{"compound": "HfPtS4", "space_group": "P-3m1, #164", "system": "+2% biaxial (0001) strain at constant perpendicular cell length", "method": "r²SCAN+D3(BJ)", "strain energy per atom [meV/atom]": 10.71, "mean in-plane stress σ_∥ (positive = tensile) [GPa]": 4.018}
{"compound": "BeCdGeS2O2", "space_group": "C2", "method": "GGA-PBEsol", "effective mass of electrons [mₑ]": 0.24}
{"compound": "Mg3Hf2", "space_group": "R-3m", "method": "SevenNet-l3i5 (machine-learned potential)", "remark": "without LO-TO splitting", "highest phonon wavenumber at q = 0 (without LO–TO splitting) [cm⁻¹]": 227}
{"compound": "BiSeI", "space_group": "Cmc21", "method": "r²SCAN+D3(BJ)", "V/N [Å3/atom]": 34.8, "measured": "BiSeI (Pnma): volume 32.34 Å³/atom (293 K, diffraction)"}
{"compound": "ZrTiOSe", "space_group": "P-6m2", "method": "LAK", "V/N [Å3/atom]": 15.3}
{"compound": "MgZn2In2Se6", "space_group": "P1, #1", "method": "GGA-PBEsol", "remark": "without LO-TO splitting", "highest phonon wavenumber at q = 0 (without LO–TO splitting) [cm⁻¹]": 311}
{"compound": "scheelite-type calcium wolframate", "system": "+3% axial strain along [001] at fixed cross-section", "method": "HSE06", "mean NN distance [Å]": 1.900, "minimum distance from O to its nearest neighbors [Å]": 1.781, "longest O bond length in the first coordination shell [Å]": 1.781}
{"compound": "La2GaGe", "space_group": "Fm-3m, #225", "method": "GGA-PBEsol", "lowest zone-center optical phonon frequency (negative if imaginary) [cm⁻¹]": 113.1}
{"compound": "PtTe5", "space_group": "P2/m, #10", "method": "HSE06", "ΔH_f [eV atom⁻¹]": -0.20}
{"compound": "MgLaMn2Al", "space_group": "F222", "method": "PET-OMat-S (machine-learned potential)", "remark": "doubtful: it relaxed to a cell whose proportions differ from the given one's by over 8%", "V/N [Å3/atom]": 20.9}
{"compound": "TaV3In2C2", "space_group": "P3m1, #156", "method": "HSE06", "remark": "doubtful: it includes the strain energy of another functional's geometry", "ΔH_f [eV atom⁻¹]": -0.46}
{"compound": "Ag8BC3", "space_group": "Pm-3m, #221", "method": "HSE06", "DOS near E_F (about ±0.4 eV) [states/eV per atom]": 0.411}
{"compound": "ScInN2", "space_group": "P3m1", "method": "GGA-PBEsol", "V/N [Å3/atom]": 14.8}
{"compound": "Ba2ZnO3", "space_group": "C2/c, #15", "method": "r²SCAN+D3(BJ)", "remark": "doubtful: it includes the strain energy of another functional's geometry", "ΔH_f [eV atom⁻¹]": -2.50}
{"compound": "CsLaTl2I6", "space_group": "R3, #146", "method": "revM06", "remark": "doubtful: it relaxed to a cell whose proportions differ from the given one's by over 8%", "V/N [Å3/atom]": 51.9}
{"compound": "BaLa2TiO6", "space_group": "R3, #146", "method": "r²SCAN", "calculated direct band gap [eV]": 3.886}
{"compound": "cotunnite hafnium(IV) oxide", "space_group": "Pnma, #62", "system": "biaxially strained by +1.2% in the (001) plane", "method": "LDA", "strain energy per atom [meV/atom]": 3.975, "mean in-plane stress σ_∥ (positive = tensile) [GPa]": 5.452}
{"compound": "InB3P3As", "space_group": "P3m1, #156", "method": "r²SCAN", "remark": "without LO-TO splitting", "highest phonon wavenumber at q = 0 (without LO–TO splitting) [cm⁻¹]": 774}
{"compound": "Au2AgZn", "space_group": "P4/mmm, #123", "system": "at 4 GPa", "method": "WC", "V/N [Å3/atom]": 15.8}
{"compound": "Na2Li2SnO4", "space_group": "C2/m", "system": "+3% uniaxial strain along [100], other dimensions held", "method": "GGA-PBEsol", "lowest zone-center optical phonon frequency (negative if imaginary) [cm⁻¹]": 144.1, "ε_∞ (isotropic average)": 3.205, "polarization-averaged long-wavelength refractive index": 1.790}
{"compound": "CsRbHgF6", "space_group": "P3m1, #156", "method": "PET-MAD-S 1.6 (machine-learned potential)", "V/N [Å3/atom]": 18.2}
{"compound": "AuAlTe2", "space_group": "R-3m, #166", "method": "HSE03+SOC", "calculated band gap [eV]": 0.71}
{"compound": "SbTeBr", "space_group": "P21/m", "method": "vdW-DF3-opt2", "V/N [Å3/atom]": 33.8}
{"compound": "CrSbF6", "space_group": "R-3, #148", "method": "r²SCAN+rVV10", "magnetization M [μ_B/atom]": 0.38}